Simulation summary

[vdW-DF-C09] NiHf2 [Fm-3m]: volume per atom = 19.2 Å3/atom; vs expt.: NiHf2 (I4/mcm): volume = 17.95 Å³/atom (diffraction)
[PBEsol] BaSr2Hf3O9 [P-3m1]: average electron effective mass = 0.46 m₀
[r²SCAN] AlZr2NbO8 [I-4], under uniaxial strain of -2% in the [001] direction: average strain perpendicular to the loading direction = 0.397 %
[PET-OMAD-S (machine-learned potential)] Ga4SbAs3 [P-43m]: formation energy = -0.25 eV atom⁻¹
[HSE06@PBE] SnGeO4 [Cmmm], under uniaxial strain of +1% in the [100] direction: calculated direct gap E_g,dir = 2.276 eV
[PBEsol] NiAs-type MoN [P63/mmc]: lattice constant a = 2.895 Å, unit-cell parameter c = 5.441 Å, volumetric mass density = 9.246 g/cc, mean NN distance = 2.155 Å; vs expt.: MoN (hexagonal): density = 9.2 g/cm³ (298 K)
[PBEsol] In2NP [P-4m2]: Hill shear modulus = 35.66 GPa, VRH Young's modulus = 94.65 GPa, elastic modulus C11 = 153.3 GPa, elastic modulus C12 = 48.79 GPa, elastic modulus C13 = 75.06 GPa, elastic modulus C33 = 117.9 GPa
[GLLB-SC] Mg3ZnCd2S3Se3 [Cm], under uniaxial strain of -1.5% in the [010] direction: calculated direct gap E_g,dir = 3.165 eV
[GW (G0W0@PBE)] cubic perovskite PbSnO3: calculated VBM–CBM gap = 2.64 eV; vs expt.: PbSnO3 (Fd-3m): band gap = 2.8 eV (powder, UV-vis diffuse reflectance)
[PET-OMat-S (machine-learned potential)] InSb: volume per atom = 36.5 Å3/atom; vs expt.: volume = 33.98 Å³/atom (diffraction)
[r2SCAN+D3(BJ)] Sb2STe2 [Cm], 4.5 GPa: volume per atom = 26.8 Å3/atom
[r²SCAN] Ge3Si [C2/m]: lowest optical-branch frequency at the BZ center (negative for an imaginary mode) = 92.64 cm-1
[PBEsol] TiNbO4 [Pmma], under uniaxial strain of -1.5% in the [010] direction: E(ε) − E(0) = 0.656 meV/atom, uniaxial stress (tension positive) = -0.783 GPa
[PBEsol] Ni3Sn2 [Pnma], -2% biaxial strain in the (001) plane: lattice constant a = 6.919 Å, lattice parameter b = 5.044 Å, unit-cell parameter c = 8.211 Å, volumetric mass density = 9.585 g/cc, mean NN distance = 2.480 Å, minimum first-shell distance around Ni = 2.445 Å; vs expt.: Ni3Sn2 (Pnma): a = 7.121, b = 5.193, c = 8.145 Å (powder XRD, on the paper's own axes)
[GLLB-SC] ZnTeMoO6, 2D sheet: calculated direct gap E_g,dir = 4.816 eV
[GFN1-xTB (tight binding)] wurtzite SiGe: volume per atom = 23.2 Å3/atom
[GFN1-xTB (tight binding)] 3C-SiC, under uniaxial strain of +1% in the [001] direction: lowest optical-branch frequency at the BZ center (negative for an imaginary mode) = 682.0 cm-1
[LDA] rocksalt GeC, under biaxial strain of +3% in the (001) plane (remark: without LO-TO splitting): highest phonon wavenumber at q = 0 (without LO–TO splitting) = 369 cm-1
[PET-MAD-S 1.6+D3(BJ) (machine-learned potential)] Ga8As7P [P3m1], -2.4% (0001) biaxial strain, out-of-plane dimension fixed: lowest optical-branch frequency at the BZ center (negative for an imaginary mode) = 30.95 cm-1
[LDA+U] BaSrMn2O6 [P-6m2], under uniaxial strain of +2.4% in the [1-100] direction (remark: not the ground state): highest spin magnetic moment among all atomic sites = 3.002 μB
[r²SCAN] Zn3In [I4/mmm]: electronic density of states near the Fermi level (within about 0.2 eV) = 0.283 states/eV per atom, Fermi velocity averaged over the Fermi surface = 15.97 10⁵ m/s
[LAK] In2GaSe3 [Immm]: calculated VBM–CBM gap = 0.00 eV
[PBE] beta-NiAl: volume per atom = 12.1 Å3/atom; vs expt.: volume = 11.96 Å³/atom (diffraction)
[r²SCAN] TiCu [Amm2], -3% uniaxial strain along [100]: calculated VBM–CBM gap = 0.00 eV
[revPBE] Sb2Te3, 2D sheet (remark: doubtful): m_h* (harmonic average over directions) = 0.531 m₀
[r²SCAN] ZrCrN2 [P4/mmm], on the lattice of ZrTiN2: lowest optical-branch frequency at the BZ center (negative for an imaginary mode) = 182.7 cm-1
[PBEsol] RuCuTi2 [P4/mmm], fixed RuCuAl2 cell: electronic density of states near the Fermi level (within about 0.2 eV) = 0.882 states/eV per atom, Fermi velocity averaged over the Fermi surface = 2.793 10⁵ m/s, Drude ħω_p (rms average over x, y and z) = 4.442 eV, basal-plane Drude plasma energy ħω_p = 4.143 eV, c-axis unscreened plasma energy = 4.986 eV, direction-averaged ρλ = 8.798 10⁻¹⁶ Ω m²
[HSE06] BiScSeTe2, 2D sheet: ionization potential = 5.68 eV
[SCAN] Ga8SnGeO16 [P-1], -3% (010) biaxial strain, out-of-plane dimension fixed: calculated VBM–CBM gap = 3.27 eV
[GW (G0W0@PBEsol)] In2GaAlO6 [R3], under biaxial strain of +3% in the (0001) plane: calculated VBM–CBM gap = 3.24 eV
[SevenNet-0 (machine-learned potential)] In3BN4 [Pm]: formation energy = 0.06 eV atom⁻¹
[HSE06@PBE] Cd2MgS3 [P3m1]: calculated VBM–CBM gap = 2.55 eV